{"formula": "monoclinic Pt3SSe5", "sg": "Cm", "xc": "PBE+D3(BJ)", "unit cell dimension a [angstrom]": 11.57, "cell parameter along the b axis [angstrom]": 3.739, "c lattice constant [angstrom]": 8.076, "density [g/cc]": 9.632, "average nearest-neighbor distance [angstrom]": 2.486, "lattice parameter β (conventional cell) [°]": 92.70}
{"formula": "monoclinic C5HfTa4", "sg": "C2/m", "xc": "DFT-PBEsol", "unit cell dimension a [angstrom]": 10.49, "cell parameter along the b axis [angstrom]": 3.160, "c lattice constant [angstrom]": 7.747}
{"formula": "gaspéite (CNiO3)", "xc": "DFT-PBE", "remark": "not the ground state", "unit cell dimension a [angstrom]": 4.639, "c lattice constant [angstrom]": 14.86, "observed": "a = 4.598, c = 14.723 Å (calcite type, 299 K, X-ray diffraction)"}
{"formula": "rhombohedral AuPd", "sg": "R-3m", "case": "Hg replacing Au, 1 in 16", "xc": "DFT (LDA)", "unit cell dimension a [angstrom]": 2.813, "c lattice constant [angstrom]": 13.54, "⟨d_NN⟩ (dopant site, 12-fold coordination) [angstrom]": 2.811, "atomic volume change ΔΩ/Ω_0 [%]": 0.460}
{"formula": "rhombohedral GeSb2SeTe3", "sg": "R3m", "xc": "rev-vdW-DF2", "unit cell dimension a [angstrom]": 4.218, "c lattice constant [angstrom]": 40.63}
{"formula": "rhombohedral Ge2PbSi", "sg": "R3m", "case": "P replacing Ge (next to 1 Pb and 3 Si), 1 in 14", "xc": "DFT-PBE", "unit cell dimension a [angstrom]": 4.230, "c lattice constant [angstrom]": 21.14, "⟨d_NN⟩ (dopant site, 4-fold coordination) [angstrom]": 2.560, "atomic volume change ΔΩ/Ω_0 [%]": 0.035}
{"formula": "cubic B6La", "sg": "Pm-3m", "case": "C replacing B, 1 in 24", "xc": "DFT-PBEsol", "unit cell dimension a [angstrom]": 4.115, "⟨d_NN⟩ (dopant site, 5-fold coordination) [angstrom]": 1.676, "atomic volume change ΔΩ/Ω_0 [%]": -1.222}
{"formula": "tetragonal Ba2CaS6W", "sg": "I4/m", "case": "Y replacing Ba, 1 in 6", "xc": "DFT-PBEsol", "unit cell dimension a [angstrom]": 6.760, "c lattice constant [angstrom]": 10.35, "⟨d_NN⟩ (dopant site, 8-fold coordination) [angstrom]": 3.056, "atomic volume change ΔΩ/Ω_0 [%]": -2.983}
{"formula": "In2AlSbAs2", "sg": "I-4m2", "case": "under -3% of biaxial strain in the (001) plane (on the ordered crystal's own axes)", "xc": "DFT-PBE", "unit cell dimension a [angstrom]": 4.241, "c lattice constant [angstrom]": 19.01}
{"formula": "trigonal NbP3TaW", "sg": "P3m1", "xc": "DFT-PBE", "unit cell dimension a [angstrom]": 3.297, "c lattice constant [angstrom]": 9.868}
{"formula": "alpha′-Ag3In", "case": "Pb replacing In, 1 in 8", "xc": "DFT-PBEsol", "unit cell dimension a [angstrom]": 4.155, "⟨d_NN⟩ (dopant site, 12-fold coordination) [angstrom]": 2.985, "atomic volume change ΔΩ/Ω_0 [%]": 1.251}
{"formula": "triclinic AlGaInSb3", "sg": "P1", "case": "Si replacing In (site 1 of 2), 1 in 4", "xc": "DFT (r2SCAN)", "unit cell dimension a [angstrom]": 4.432, "cell parameter along the b axis [angstrom]": 7.251, "c lattice constant [angstrom]": 11.67, "⟨d_NN⟩ (dopant site, 4-fold coordination) [angstrom]": 2.677, "atomic volume change ΔΩ/Ω_0 [%]": -1.226}
{"formula": "B2 ZrRu", "sg": "Pm-3m", "xc": "DFT-PBEsol", "unit cell dimension a [angstrom]": 3.232, "density [g/cc]": 9.455, "average nearest-neighbor distance [angstrom]": 2.799, "average distance d_avg from Zr to the 8 nearest atoms [angstrom]": 2.799, "observed": "a = 3.25 Å (diffraction)"}
{"formula": "triclinic B2Mg2O5", "xc": "DFT-PBE", "unit cell dimension a [angstrom]": 3.155, "cell parameter along the b axis [angstrom]": 6.213, "c lattice constant [angstrom]": 9.300, "observed": "a = 6.187, b = 9.219, c = 3.119 Å (X-ray diffraction, on the paper's own axes)"}
{"formula": "trigonal AlGa5N6", "sg": "P3m1", "case": "O replacing N (site 3 of 6), 16.7% O", "xc": "DFT-PBEsol", "unit cell dimension a [angstrom]": 3.184, "c lattice constant [angstrom]": 15.76, "⟨d_NN⟩ (dopant site, 4-fold coordination) [angstrom]": 2.033, "atomic volume change ΔΩ/Ω_0 [%]": 2.846}
{"formula": "rhombohedral Al2AsP", "sg": "R3m", "case": "Zn replacing Al (next to 4 As), 1 in 16", "xc": "DFT-PBE", "unit cell dimension a [angstrom]": 3.957, "c lattice constant [angstrom]": 39.14, "⟨d_NN⟩ (dopant site, 4-fold coordination) [angstrom]": 2.460, "atomic volume change ΔΩ/Ω_0 [%]": -0.131}
{"formula": "orthorhombic GeO8Si3", "sg": "Immm", "case": "Fe replacing Si (site 2 of 2), 1 in 9", "xc": "DFT-PBE", "unit cell dimension a [angstrom]": 5.525, "cell parameter along the b axis [angstrom]": 6.065, "c lattice constant [angstrom]": 6.121, "⟨d_NN⟩ (dopant site, 6-fold coordination) [angstrom]": 1.876, "atomic volume change ΔΩ/Ω_0 [%]": 1.022}
{"formula": "trigonal Ga3InSe4", "sg": "P3m1", "case": "Sb replacing Se (site 3 of 4), 1 in 16", "xc": "PBE+D3(BJ)", "unit cell dimension a [angstrom]": 3.818, "c lattice constant [angstrom]": 16.32, "⟨d_NN⟩ (dopant site, 3-fold coordination) [angstrom]": 2.836, "atomic volume change ΔΩ/Ω_0 [%]": 0.817}
{"formula": "Cd3S2Te", "sg": "P-3m1", "xc": "DFT-PBE", "unit cell dimension a [angstrom]": 4.008, "c lattice constant [angstrom]": 10.04, "density [g/cc]": 6.286, "average nearest-neighbor distance [angstrom]": 2.814, "closest atom–atom distance [angstrom]": 2.769}
{"formula": "N5Sc3Y2", "case": "(100) film, about 10 Å thick ({211} on the underlying cubic axes)", "xc": "DFT-PBEsol", "unit cell dimension a [angstrom]": 3.268, "cell parameter along the b axis [angstrom]": 8.022, "average nearest-neighbor distance [angstrom]": 2.137, "vertical distance between the top and bottom atoms [angstrom]": 8.214}
{"formula": "half-Heusler LiSbZn", "xc": "DFT (r2SCAN)", "unit cell dimension a [angstrom]": 6.343, "observed": "a = 6.23 Å (powder)"}
{"formula": "tetragonal O2Sc2Se", "sg": "I4/mmm", "xc": "DFT-PBEsol", "unit cell dimension a [angstrom]": 3.584, "c lattice constant [angstrom]": 11.22}
{"formula": "monoclinic GeO4Si", "sg": "P2/c", "xc": "DFT (r2SCAN)", "unit cell dimension a [angstrom]": 4.201, "cell parameter along the b axis [angstrom]": 5.183, "c lattice constant [angstrom]": 4.625, "density [g/cc]": 5.432, "average nearest-neighbor distance [angstrom]": 1.784, "lattice parameter β (conventional cell) [°]": 91.25}
{"formula": "orthorhombic O3SrZr", "sg": "Pnma", "xc": "DFT-PBE", "unit cell dimension a [angstrom]": 5.882, "cell parameter along the b axis [angstrom]": 8.264, "c lattice constant [angstrom]": 5.830, "density [g/cc]": 5.317, "average nearest-neighbor distance [angstrom]": 2.199, "closest atom–atom distance [angstrom]": 2.114, "observed": "a = 4.1 Å (perovskite, on the paper's own axes), density = 5.48 g/cm³"}
{"formula": "Si5GeN8", "sg": "Cc", "case": "C substituting for N (site 5 of 8), 1 in 16", "xc": "DFT-PBE", "unit cell dimension a [angstrom]": 7.861, "cell parameter along the b axis [angstrom]": 13.76, "c lattice constant [angstrom]": 5.754, "⟨d_NN⟩ (dopant site, 3-fold coordination) [angstrom]": 1.839, "atomic volume change ΔΩ/Ω_0 [%]": 1.210}
{"formula": "ScTaO4", "sg": "I-4m2", "xc": "DFT-PBEsol", "unit cell dimension a [angstrom]": 3.925, "c lattice constant [angstrom]": 10.22, "density [g/cc]": 6.117, "average nearest-neighbor distance [angstrom]": 1.991, "average distance d_avg from Ta to the 6 nearest atoms [angstrom]": 1.984}
{"formula": "double perovskite Cs2AgInBr6", "sg": "Fm-3m", "xc": "DFT-PBEsol", "unit cell dimension a [angstrom]": 10.91, "density [g/cc]": 4.944, "average nearest-neighbor distance [angstrom]": 2.935, "average distance d_avg from Br to the 2 nearest atoms [angstrom]": 2.729, "observed": "a = 11 Å (cubic double perovskite, powder, XRD)"}
{"formula": "Zn2Sn3O8", "sg": "P63mc", "case": "N substituting for O (next to 3 Sn), 1 in 16", "xc": "DFT (r2SCAN)", "unit cell dimension a [angstrom]": 6.291, "c lattice constant [angstrom]": 9.261, "⟨d_NN⟩ (dopant site, 3-fold coordination) [angstrom]": 2.091, "atomic volume change ΔΩ/Ω_0 [%]": 0.330}
{"formula": "orthorhombic O3PdSr2", "sg": "Immm", "xc": "DFT (r2SCAN)", "unit cell dimension a [angstrom]": 3.540, "cell parameter along the b axis [angstrom]": 4.005, "c lattice constant [angstrom]": 12.82, "density [g/cc]": 6.022, "average nearest-neighbor distance [angstrom]": 2.176, "closest atom–atom distance [angstrom]": 2.002, "observed": "a = 3.539, b = 3.985, c = 12.847 Å (diffraction, on the paper's own axes), density = 6.06 g/cm³ (X-ray density, X-ray powder diffraction)"}
{"formula": "Al3Ni2", "sg": "R-3m", "xc": "DFT-PBEsol", "unit cell dimension a [angstrom]": 2.744, "c lattice constant [angstrom]": 30.71}
{"formula": "rhombohedral InSe", "sg": "R3m", "xc": "PBE+D3(BJ)", "unit cell dimension a [angstrom]": 4.025, "c lattice constant [angstrom]": 24.83, "density [g/cc]": 5.543, "average nearest-neighbor distance [angstrom]": 2.655, "average interlayer distance d [angstrom]": 8.276, "observed": "a = 4.002, c = 24.961 Å (gamma polytype, rhombohedral, X-ray diffraction), density = 5.53 g/cm³ (rhombohedral)"}
{"formula": "SiCO4", "sg": "C2221", "case": "Ga substituting for C, 1 in 4", "xc": "DFT-PBEsol", "unit cell dimension a [angstrom]": 6.582, "cell parameter along the b axis [angstrom]": 6.485, "c lattice constant [angstrom]": 6.431, "⟨d_NN⟩ (dopant site, 4-fold coordination) [angstrom]": 1.805, "atomic volume change ΔΩ/Ω_0 [%]": 12.17}